We ran HSEsol on lithium vanadium niobium oxide (Li2VNbO6) (R-3, No. 148) and found that its theoretical direct gap E_g,dir is 2.468 eV. When L10 NiZn (-1.6% (001) biaxial strain) is calculated with rSCAN, the density of states within about 0.2 eV of the Fermi energy is 0.301 states/eV per atom and the mean Fermi speed is 7.751 10⁵ m/s. We ran PET-MAD-S 1.6 (machine-learned potential) on potassium scandium fluoride (KScF4) (I-4m2, No. 119) and found that its cell volume per atom is 16 Å3/atom. Experiment gives KScF4 (C2/m) a volume of 16.71 Å³/atom (293 K, diffraction). We ran DFT (PBEsol) on In5ScN6 (P31m) and found that its elastic tensor component C33 is 205.9 GPa, its elastic tensor component C44 is 47.21 GPa, its ν (Hill average) is 0.337, its longitudinal sound speed in the polycrystalline material is 5.669 km s⁻¹, its speed of sound (shear waves, polycrystal) is 2.811 km s⁻¹ and its Debye temperature derived from elastic moduli is 378.7 K. When InBC (P-6m2, No. 187) is calculated with MS2, the density of states within about 0.2 eV of the Fermi energy is 0.209 states/eV per atom and the mean Fermi speed is 8.940 10⁵ m/s. We ran PET-OMat-S (machine-learned potential) on Ru2FeSn (Fm-3m) and found that its bulk modulus B is 199 GPa. We ran DFT (PBEsol) on cobalt nickel silicide (CoNi3Si8) (Pmmm, No. 47) and found that its longest Co–neighbour distance in the first coordination sphere is 2.310 Å. We ran MACE-MPA-0 (machine-learned potential) on Cd2Mg2S3Se (P3m1) and found that its frequency of the lowest Γ-point optical mode (negative values denote imaginary frequencies) is 35.29 1/cm. When BaFe2C2O7 (Cmcm, No. 63) is calculated with PBE+U, the formation enthalpy is -1.9 eV/atom. When ordered InSe0.5S0.5 (Pmn21, No. 31) is calculated with DFT-LDA (remark: doubtful: it relaxed to a cell whose proportions differ from the given one's by over 8%), the formation enthalpy is -0.6 eV/atom. When ordered Sn0.1Si0.9 (R3m, No. 160) is calculated with DFT (PBE), the elastic tensor component C44 is 47.35 GPa, the ν (Hill average) is 0.240, the Vickers hardness (empirical model) is 7.506 GPa, the longitudinal sound speed in the polycrystalline material is 7.162 km s⁻¹, the speed of sound (shear waves, polycrystal) is 4.187 km s⁻¹ and the Debye temperature derived from elastic moduli is 495.2 K. We ran r2SCAN meta-GGA on PtNi2 (I4/mmm) and found that its net magnetization is 0.6 μB per atom. When Cd2InSbO2 (I4/mmm, No. 139) (pressurized to 5 GPa) is calculated with DFT (PBEsol), the cell volume per atom is 17 Å3/atom. When TaSiC2 (R3m, No. 160) is calculated with DFT-LDA, the density of states within about 0.2 eV of the Fermi energy is 0.394 states/eV per atom and the mean Fermi speed is 3.703 10⁵ m/s. When TaNb2AsO10 (Pm) (on the lattice of TaNb2VO10) is calculated with DFT (PBE), the electron effective mass m* is 1.33 m_e. We ran DFT (PBE) on Pb2ZnS2Se (P3m1, No. 156) (remark: doubtful) and found that its electron effective mass m* is 0.29 m_e. We ran HSE06@PBE on AlB3N4 (Pmm2) and found that its theoretical electronic band gap is 4.6 eV. When a two-dimensional crystal of WSeTe is calculated with PET-OMAD-S (machine-learned potential) (remark: without LO-TO splitting), the highest optical phonon frequency at Γ is 281 1/cm. When ordered InTe0.25Se0.25S0.5 (P3m1, No. 156) (+1.5% (0001) biaxial strain) is calculated with PBE+D3(BJ), the E_strained − E_unstrained is 2.806 meV atom⁻¹ and the average in-plane stress (tensile positive) is 1.000 GPa. When cobalt nickel silicide (CoNiSi4) (P4/mmm, No. 123) (-2.25% uniaxial deformation along [100]) is calculated with PBE+D2, the theoretical electronic band gap is 0.0 eV. When HgZnSe2 (P3m1) (-2% uniaxial strain along [0001]) is calculated with DFT (PBEsol), the E_strained − E_unstrained is 2.678 meV atom⁻¹ and the uniaxial stress (tension positive) is -1.613 GPa. We ran PET-OMAD-S (machine-learned potential) on ordered Ga0.5Al0.5P (P3m1, No. 156) (under uniaxial strain of +2% in the [1-100] direction, other dimensions fixed) and found that its E_strained − E_unstrained is 3.434 meV atom⁻¹ and its uniaxial stress (tension positive) is 2.718 GPa. We ran DFT (PBEsol) on tungsten molybdenum nitride (W2MoN3) (P-6m2, No. 187) and found that its frequency of the lowest Γ-point optical mode (negative values denote imaginary frequencies) is 84.58 1/cm. We ran HSE06 hybrid DFT on spinel MnIn2O4 (-1.5% (001) biaxial strain) and found that its net magnetization is 0.0 μB per atom. When vanadium tantalum silicide (VTaSi2) (Pmmm, No. 47) (pressurized to 20 GPa) is calculated with DFT-LDA, the cell volume per atom is 13 Å3/atom. We ran mBJ on ScGaSi2O7 (C2, No. 5) (in the ScInSi2O7 lattice) and found that its electron effective mass m* is 1.51 m_e. When BP (Fmm2, No. 42) is calculated with GFN1-xTB (tight binding), the theoretical direct gap E_g,dir is 0.788 eV. As measured, BP (F-43m) has a smallest direct gap of 4.25 eV (film, photo- and electroreflectance). When Hf2CSi (Pmmn, No. 59) is calculated with LAK, the density of states within about 0.2 eV of the Fermi energy is 0.202 states/eV per atom. When RuCoNiSi6 (P3m1) is calculated with PW91, the density of states within about 0.2 eV of the Fermi energy is 0.363 states/eV per atom. When a sheet of Ge2CO2 (-3% biaxial strain in its plane) is calculated with PBE+D3(BJ), the E_strained − E_unstrained is 21.45 meV atom⁻¹ and the average in-plane stress (tensile positive) is -6.206 N/m. When LuMn2Sb2 (P-3m1) is calculated with PET-OMat-S (machine-learned potential) (remark: without LO-TO splitting), the highest optical phonon frequency at Γ is 193 1/cm. When lead tin zinc sulfide (PbSnZnS3) (I4mm, No. 107) is calculated with DFT (PBEsol), the formation enthalpy is -0.5 eV/atom.